Simulation summary

With HSE06@PBE, we obtain for La<sub>3</sub>YO<sub>6</sub> (Pm) (biaxially strained by -1.5% in the (001) plane, cell otherwise fixed) a theoretical energy band gap of 5.5 eV.
With MACE-MPA-0 (machine-learned potential), we obtain for Al<sub>3</sub>O<sub>4</sub> (Imma) (remark: doubtful: it relaxed to a cell whose proportions differ from the given one's by over 8%) an enthalpy of formation of -2.7 eV per atom.
With revTPSS, we obtain for SrCaTiSnO6 (P4mm) (remark: doubtful) a m<sub>h</sub>* (harmonic average over directions) of 1.216 mₑ.
Calculations on Li6S2HCl (C2) with PET-OMat-S (machine-learned potential) yield an enthalpy of formation of -1.2 eV per atom.
As measured, La5Si3 (I4/mcm) has a band gap of 0 eV (a metal, no gap). Calculations on La<sub>5</sub>Si<sub>3</sub> (P6<sub>3</sub>/mcm) with GGA-PBE yield a theoretical energy band gap of 0.0 eV.
With GGA-PBE, we obtain for CdCu<sub>3</sub>O<sub>4</sub> (Pm) a V/N of 13 Å3/atom.
With HSE06@PBE, we obtain for GeSi<sub>3</sub>O<sub>8</sub> (P321) (biaxial ε<sub>∥</sub> = -1%, (0001) plane) a theoretical energy band gap of 6.5 eV.
Experimentally, unstrained Se (P3221) has a smallest direct gap of 1.95 eV (at an unstated temperature). With r²SCAN+D3(BJ), we obtain for trigonal Se (P3221) (+1.6% biaxial strain in the (0001) plane, other dimensions held) a theoretical minimum direct band gap of 0.830 eV.
Calculations on Ru2Ge (P63/mmc) (at 4.5 GPa) with GGA-PBEsol yield a N(E) within ~0.2 eV of E<sub>F</sub> of 1.366 states/eV per atom, a spin polarisation near the Fermi level of -28.59 % and a largest on-site spin moment of 0.469 Bohr magnetons.
Calculations on RuCo6Ni (Pm) (-2.25% uniaxial strain along [001]) with MACE-MPA-0 (machine-learned potential) yield a V/N of 11 Å3/atom.
Calculations on PbTaGe2 (Pmm2) with GGA-PBEsol yield a V/N of 25 Å3/atom.
With HSE06, we obtain for PbSiS3 (R3c) (+2% uniaxial strain along [0001]) a theoretical minimum direct band gap of 2.174 eV.
Experimentally, unstrained Co (P63/mmc) has a volume of 11.08 Å³/atom (diffraction). With PET-OMat-S (machine-learned potential), we obtain for hcp Co (P6<sub>3</sub>/mmc) (biaxial ε<sub>∥</sub> = -1.6%, (0001) plane) a V/N of 10 Å3/atom.
With LDA, we obtain for MgZn (Pm-3m) a N(E) within ~0.2 eV of E<sub>F</sub> of 0.319 states/eV per atom and a mean carrier speed at the Fermi energy of 13.05 10⁵ m/s.
With PBE+D3(BJ), we obtain for Ti<sub>2</sub>VSnSe<sub>8</sub> (P-3m1) a N(E) within ~0.4 eV of E<sub>F</sub> of 0.420 states/eV per atom, a spin polarisation near the Fermi level of 33.31 % and a largest on-site spin moment of 1.231 Bohr magnetons.
Calculations on GdOBr (P4/nmm) with GGA-PBEsol yield a V/N of 20 Å3/atom.
With r²SCAN, we obtain for Ti3V2N5 (R-3m) (at 5 GPa) a unit-cell parameter a of 2.950 angstrom, a length of lattice vector c of 35.94 angstrom, a ρ of 5.805 g/cm³, a mean nearest-neighbour distance of 2.076 angstrom, a shortest N nearest-neighbour distance of 2.065 angstrom and a maximum first-shell N–neighbour separation r<sub>max</sub> of 2.108 angstrom.
Calculations on MnVN<sub>2</sub>Br<sub>2</sub> (P-6m2) (biaxial ε<sub>∥</sub> = +0.75%, (0001) plane) with rev-vdW-DF2 yield a N(E) within ~0.2 eV of E<sub>F</sub> of 0.485 states/eV per atom, a spin polarisation near the Fermi level of 31.03 %, a largest on-site spin moment of 4.207 Bohr magnetons, a strain energy E<sub>s</sub> of 1.222 meV per atom and a half-trace of the in-plane stress tensor (compression negative) of 1.435 GPa.
Calculations on In<sub>3</sub>GaP<sub>4</sub> (Amm2) (C2-ordered) with revPBE+D3(BJ) yield an enthalpy of formation of -0.2 eV per atom.
With GGA-PBEsol, we obtain for B2 LiMg (Pm-3m) a N(E) within ~0.2 eV of E<sub>F</sub> of 0.412 states/eV per atom, a mean carrier speed at the Fermi energy of 9.208 10⁵ m/s, a Voigt–Reuss–Hill shear modulus of 17.21 GPa, a Young's modulus E in the Hill approximation of 42.51 GPa, an elastic stiffness coefficient c<sub>11</sub> of 36.80 GPa and an elastic stiffness coefficient c<sub>12</sub> of 21.67 GPa.
Calculations on GaAlAsSb (R3m) (biaxial ε<sub>∥</sub> = +0.8%, (0001) plane) with GGA-PBE yield a (0001) out-of-plane strain of -0.384 %.
Calculations on Mg<sub>3</sub>CO (Cmme) (at 4 GPa) with LDA yield a N(E) within ~0.2 eV of E<sub>F</sub> of 0.091 states/eV per atom.
With LDA, we obtain for MnNiSbI (P3m1) a N(E) within ~0.2 eV of E<sub>F</sub> of 0.552 states/eV per atom, a mean carrier speed at the Fermi energy of 3.785 10⁵ m/s, a spin polarisation near the Fermi level of 22.47 % and a largest on-site spin moment of 3.858 Bohr magnetons.
Calculations on Sr<sub>2</sub>ZrTiO<sub>6</sub> (Fm-3m) with LDA yield a V/N of 13 Å3/atom.